First-principles data

Formula & Symmetry & Case & Theory & Remark & Result & experiment \\
\hline
ordered Mo$_{2}$Si$_{0.25}$Ge$_{0.75}$ & P422 & - & r2SCAN-L & - & mean atomic volume 15.2 Å^3/atom & - \\
MgGeO$_{3}$ ilmenite & - & under uniaxial strain of +0.5% in the [0001] direction & r²SCAN & - & mean atomic volume 9.7 Å^3/atom & unstrained MgGeO3 (R-3): volume 9.67 Å³/atom (diffraction) \\
HfTi$_{2}$GaB & P4/mmm & - & HSE & - & ΔE$_{f}$ -0.47 eV per atom & - \\
Ra4S3O & C2/m & - & r²SCAN & - & ρ$_{calc}$ 6.562 g cm⁻³; mean nearest-neighbour distance 3.090 Å; a 17.15 Å; cell length b 4.366 Å; c-axis lattice parameter 7.638 Å; angle β between the conventional lattice vectors a and c 115.9 degrees & - \\
ordered PtS$_{0.6}$SeTe$_{0.4}$ & P3m1 & under 2 GPa & r2SCAN+D3(BJ) & without LO-TO splitting & maximum zone-center phonon frequency (no LO-TO splitting) 314 cm^-1 & - \\
HgZn2CdTe4 & Pm & - & optB88-vdW & - & electron effective mass m* 0.03 m₀ & - \\
AlSc2In & Cmcm & - & PET-OMAD-S (machine-learned potential) & doubtful: it relaxed to a cell whose proportions differ from the given one's by over 8% & G$_{Hill}$ 28.91 GPa; Young's modulus E in the Hill approximation 76.58 GPa; Poisson's ratio ν$_{H}$ in the Hill approximation 0.325; longitudinal acoustic velocity (polycrystalline average) 4.838 km/s; transverse elastic wave velocity in the polycrystal 2.466 km/s; Debye temperature (elastic) 301.9 K & - \\
NiCr$_{2}$SnO$_{6}$ & R3 & - & rigid-ion Morse (force field) & - & bulk elastic modulus 205 GPa & - \\
CoPt$_{2}$NiAl$_{4}$ & Cmmm & - & PET-OMat-S (machine-learned potential) & - & mean atomic volume 13.3 Å^3/atom & - \\
CsK$_{4}$CuO$_{2}$Se & P4/mmm & [001] axis strained by +1.5%, remaining dimensions unchanged & HSE & - & calculated band gap E$_{g}$ 2.52 eV & - \\
SiSn & P-6m2 & +1.6% biaxial strain in the (0001) plane & HSE & - & mean atomic volume 27.7 Å^3/atom & - \\
Sc$_{3}$Pt$_{2}$Al & Immm & - & vdW-DF3-opt1 & - & ΔE$_{f}$ -1.05 eV per atom & - \\
HgCd2Te3 & Pmn21 & - & HSE12s & - & calculated smallest direct gap 0.950 eV & - \\
ordered Ba$_{0.25}$Sr$_{0.5}$Ca$_{0.25}$Te & P2/m & - & HSE & - & calculated smallest direct gap 2.378 eV & - \\
MgCdHgSe$_{3}$ & Imm2 & - & r²SCAN & - & lowest optical-branch frequency at the BZ center (negative for an imaginary mode) 26.74 cm^-1; orientation-averaged phonon thermal conductivity at 300 K 1.404 W/(m K); average lattice thermal conductivity of the isotopically pure crystal at 300 K 1.423 W/(m K) & - \\
BaAu2SnS2Se2 & C2 & - & HSE & - & calculated smallest direct gap 1.354 eV & - \\